Simulation summary

tetragonal TaMnO2F4 (P4/mmm), m/n superlattice, m = 1, n = 1; PET-OMat-S (machine-learned potential); mean atomic volume 15.4 Å3/atom
orthorhombic Cu3FeSe2S2 (Cmm2), m/n superlattice, m = 1, n = 1; HSE; mean atomic volume 20.8 Å3/atom
hexagonal CrMoAs4 (P-6m2), m/n superlattice, m = 1, n = 1; r²SCAN; mean atomic volume 18.2 Å3/atom
hexagonal Ir4GaSn2Pb (P-6m2), m/n superlattice, m = 2, n = 2; PET-OMat-S (machine-learned potential); mean atomic volume 19.6 Å3/atom
quaternary Heusler MnFeCoGa, m/n superlattice, m = 1, n = 1; MS-PBEl (remark: doubtful); mean atomic volume 11.6 Å3/atom
wurtzite gallium nitride (P63mc); vdW-DF-cx; mean atomic volume 11.7 Å3/atom [experimental value: volume = 11.52 Å³/atom (diffraction)]
Hf2Zr2CN2 (I-4m2), 1 + 1 superlattice; r²SCAN; mean atomic volume 13.8 Å3/atom
A15 W3Si (Pm-3n); GGA-PBEsol; mean atomic volume 14.7 Å3/atom
Hf2Sc2IrNi2Zn (R-3m), 2 + 2 superlattice; MACE-MPA-0 (machine-learned potential); mean atomic volume 17.1 Å3/atom
TiNbIr2SiGe (P3m1), 1 + 1 superlattice; r²SCAN; mean atomic volume 14.9 Å3/atom
orthorhombic SnSb (tin antimonide) (Pmna), m/n superlattice, m = 2, n = 2; GGA-PBEsol; mean atomic volume 27.6 Å3/atom [experimental value: SnSb (Fm-3m): volume = 28.79 Å³/atom (diffraction)]
orthorhombic Au3InBiSb (Cmmm), m/n superlattice, m = 1, n = 1; SevenNet-0 (machine-learned potential); mean atomic volume 25.2 Å3/atom
rhombohedral GaAlO3 (R3c); HSE; mean atomic volume 9.0 Å3/atom
Ti4WRu3 (P4/mmm); r²SCAN; mean atomic volume 14.8 Å3/atom
orthorhombic La2Co2NiPt (Pmna), m/n superlattice, m = 2, n = 2; GGA-PBEsol; mean atomic volume 19.3 Å3/atom
MnFeNi4GaSi (P4mm), 2 + 2 superlattice; GGA-PBEsol; mean atomic volume 11.2 Å3/atom
tetragonal ZrSnO4 (P-4m2), m/n superlattice, m = 1, n = 1; rigid-ion Morse (force field) (remark: doubtful); mean atomic volume 10.9 Å3/atom
rhombohedral SrNi3 (R-3m); PET-OMat-S (machine-learned potential); mean atomic volume 18.2 Å3/atom
tetragonal SrNiRuGe2 (I-4m2); r²SCAN; mean atomic volume 18.6 Å3/atom
hcp nickel; DFT-LDA; mean atomic volume 10.1 Å3/atom [experimental value: Ni (Fm-3m): volume = 10.94 Å³/atom (diffraction)]
monoclinic HfZrGe4 (C2/m), m/n superlattice, m = 2, n = 2; PET-MAD-S 1.6 (machine-learned potential); mean atomic volume 18.0 Å3/atom
orthorhombic SrLaRh (Cmcm); r²SCAN+rVV10; mean atomic volume 32.4 Å3/atom
orthorhombic LaYMnRh2 (Pmmm), m/n superlattice, m = 1, n = 1; GGA-PBEsol; mean atomic volume 20.2 Å3/atom
tetragonal YCoFeSi2 (I-4m2); LAK; mean atomic volume 14.9 Å3/atom
orthorhombic TaNbPd6 (Pmm2), m/n superlattice, m = 1, n = 1; SOGGA; mean atomic volume 14.8 Å3/atom
rhombohedral Hf3Zr3N2 (R-3), m/n superlattice, m = 2, n = 2; r²SCAN; mean atomic volume 17.7 Å3/atom
tetragonal Ti3NbCu2 (P4/mmm); PET-OMat-S (machine-learned potential); mean atomic volume 15.6 Å3/atom
Pt6AlGa (Fm-3m), 1 + 1 superlattice; GGA-PBEsol; mean atomic volume 14.6 Å3/atom
orthorhombic Lu2MnNi2 (Immm); GGA-PBEsol; mean atomic volume 16.7 Å3/atom
orthorhombic CoRhIn4 (Pmmm), m/n superlattice, m = 2, n = 2; vdW-DF-cx; mean atomic volume 20.3 Å3/atom
monoclinic CdHgO2 (P21/c), m/n superlattice, m = 2, n = 2; r²SCAN+D3(BJ); mean atomic volume 14.2 Å3/atom [experimental value: CdHgO2 (C2/m): volume = 15.04 Å³/atom (diffraction)]
monoclinic Co2TeSeS2 (P21), m/n superlattice, m = 2, n = 2; GGA-PBEsol; mean atomic volume 16.1 Å3/atom